1. L12 ScPd$_3$: PBEsol average volume per atom 15.3 A^3/atom; vs experimental value: volume = 15.50 Å³/atom (diffraction)
2. CsCl-type LaCd in Pm-3m, No. 221, under 3 GPa pressure: PET-OMAD-S (machine-learned potential) average volume per atom 27.4 A^3/atom; vs experimental value: LaCd (Pm-3m) at ambient pressure: volume = 29.89 Å³/atom (diffraction)
3. GaAl3N4 in P-4m2, +3% uniaxial strain along [001]: PET-OMAD-S (machine-learned potential) average volume per atom 10.8 A^3/atom
4. ordered Mg$_{0.5}$Zn$_{0.5}$O in P3m1, No. 156, biaxial ε$_∥$ = -0.75%, (0001) plane: MACE-MPA-0 (machine-learned potential) average volume per atom 12.2 A^3/atom